First-principles data

We ran r²SCAN+rVV10 on CsGe6Nb24Te24 (P2/m) and found that its formation enthalpy is -0.62 eV/atom.

Experiment gives Pd16S7 (I-43m) a formation enthalpy of -579 kJ/mol (give or take 0.016, at 298 K, by high-temperature mixing calorimetry). When Pd16S7 (I-43m) is calculated with r2SCAN, the formation enthalpy is -0.32 eV/atom.